Calculated properties

formula, symmetry, case, method, mean atomic volume [Å³/atom], experiment
Sc2InN3, "C2/m, monoclinic", -, PBEsol, 11.7, -
ScAl3C3, "P6_3/mmc, hexagonal", under uniaxial strain of +0.5% in the [0001] direction, CHGNet 0.3.0 (machine-learned potential), 11.8, unstrained ScAl3C3 (P63/mmc): volume 11.68 Å³/atom (diffraction)
GaAl4P4As, "R3m, rhombohedral", -, LDA, 20.4, -
ZrCrN2, P4/mmm, +2.25% biaxial strain in the (001) plane, LDA, 10.7, -
RuMo, "R-3m, rhombohedral", -, MACE-MPA-0 (machine-learned potential), 14.9, -
antifluorite Na2O, -, -, PET-OMat-S+D3(BJ) (machine-learned potential), 13.8, volume 14.25 Å³/atom (diffraction)
Mo2SeTe3, "P3m1, trigonal", -, PBE+D3(BJ), 23.0, -
Si3C2Ge, "P6_3mc, hexagonal", -, rev-vdW-DF2, 13.9, -
SrIn4, "I4/mmm, tetragonal", -, SevenNet-0 (machine-learned potential), 30.2, -
CdHgSTe, R3m, at 1.5 GPa, MACE-MPA-0 (machine-learned potential), 30.7, -
YScO3, "P3m1, trigonal", -, SevenNet-l3i5+D3(BJ) (machine-learned potential), 12.4, -
Ag3In4, Amm2, -, PET-MAD-S 1.6 (machine-learned potential), 21.6, -
alpha-quartz SiO2, "P3_221, trigonal", "biaxial ε∥ = +2%, (0001) plane", PBEsol, 13.4, unstrained SiO2 (P3221): volume 12.57 Å³/atom (diffraction)
BaSrHf2O6, Imm2, -, PBEsol, 13.9, -
h-BN, P63/mmc, at 2 GPa, GFN1-xTB (tight binding), 8.3, BN (P63/mmc) at ambient pressure: volume 9.04 Å³/atom (diffraction)
ScGa2In3N6, Cm, -, PBEsol, 13.8, -